DFT results

compound  symmetry  system  theory  remark  net magnetic moment [μB/atom]  measured
Co<sub>2</sub>Fe<sub>5</sub>NiPt<sub>2</sub>  P4mm, tetragonal  (100) in-plane biaxial strain of -2.4%  GGA-PBEsol  -  1.84  -
Cu2NiO2  C2/c  spins up-down-up-down  DFT-LDA  -  0.00  -
Pd<sub>3</sub>V  P6<sub>3</sub>/mmc, hexagonal  -  HISS  -  0.69  -
Co<sub>3</sub>Fe<sub>2</sub>Pt<sub>4</sub>  C2/m, monoclinic  -  HSE  -  1.58  -
Ti2NbVO8  P2/m  -  HSE  -  0.17  -
Ni<sub>2</sub>O<sub>6</sub>ScTa  R3, rhombohedral  -  GGA-PBEsol  -  0.00  -
Sc3FeS6  R-3  spins ferromagnetic  HSE  -  0.10  -
CoPd<sub>2</sub>  Pnma, orthorhombic  -  optB88-vdW  -  0.85  -
BaHO<sub>2</sub>V  P4/mmm, tetragonal  -  LAK  -  0.00  -
HgI<sub>2</sub>Mn  C2/m, monoclinic  -  HSE  -  0.00  -
C<sub>2</sub>CaCoCr  I-4m2, tetragonal  -  GGA-PBEsol  -  0.12  -
Cu<sub>4</sub>MgTi<sub>3</sub>  R-3m, rhombohedral  -  GGA-PBEsol  -  0.22  -
CoGeMn<sub>2</sub>  P4/mmm, tetragonal  -  HSE12  doubtful: it relaxed to a cell whose proportions differ from the given one's by over 8%  2.61  CoGeMn2 (F-43m): saturation moment per atom 0.7475 μB (polycrystal, 5 K, SQUID)
La<sub>2</sub>MnP<sub>4</sub>Pd<sub>3</sub>  P-4m2, tetragonal  -  r2SCAN+SOC  not the ground state  0.41  -
F<sub>6</sub>KMnV  P312, trigonal  (0001) in-plane biaxial strain of -3%  LDA+U  -  0.78  -
PtNi  R-3m  spins alternating (11-20) planes  r²SCAN  -  0.00  PtNi (disordered, Fm-3m): saturation moment per atom 0.25 μB (disordered, vibrating sample magnetometer)
Co<sub>2</sub>Ni<sub>2</sub>PdPt<sub>5</sub>  P2/m, monoclinic  under uniaxial strain of -2% in the [100] direction  HSE  -  0.90  -
awaruite (FeNi<sub>3</sub>)  -  (111) in-plane biaxial strain of +4.5%  GGA-PBEsol  -  1.20  unstrained FeNi3 (Cu3Au type, Pm-3m): saturation moment per atom 1.2 μB (ordered, approximate)
Hf4WMn5  P4/mmm  -  DFT-LDA  -  0.00  -
HfMn<sub>2</sub>Zn<sub>3</sub>  P4/mmm, tetragonal  fixed HfTi<sub>2</sub>Zn<sub>3</sub> cell  GGA-PBEsol  -  1.09  -
cubic double perovskite CrO<sub>6</sub>Sr<sub>2</sub>Ta  -  alternating spin-up and spin-down (001) planes  GGA-PBEsol  -  0.00  -
KLaRu2O6  P4/mmm  -  SCAN  -  0.40  -
Li<sub>3</sub>O<sub>4</sub>Rh  I4/mmm, tetragonal  -  HSE  -  0.27  -
O<sub>7</sub>Ru<sub>2</sub>Sr<sub>3</sub>  I4/mmm, tetragonal  strained +1.8% in shear between [110] and [001]  HSE  -  0.33  -
CeHI<sub>2</sub>  R3m, rhombohedral  -  r2SCAN+D3(BJ)  -  0.25  -
CuF<sub>6</sub>LiNa  P-31c, trigonal  -  N12  -  0.11  -
Ga<sub>9</sub>Mn<sub>3</sub>Y  C2/m, monoclinic  -  HSE  -  0.71  -
Fe3CoPt4  P4/mmm  -  N12  -  1.45  -
Co<sub>3</sub>Hf<sub>2</sub>Ni<sub>4</sub>  C2/m, monoclinic  -  GGA-PBEsol  -  0.30  -
CoPdPt  Imm2, orthorhombic  fixed CoPdNi cell  GGA-PBEsol  -  0.83  -
CrPt  Pmma, orthorhombic  (001) in-plane biaxial strain of -1%  BEEF-vdW  -  0.00  -
Mn4Co5  I4/mmm  -  HSE  -  2.68  -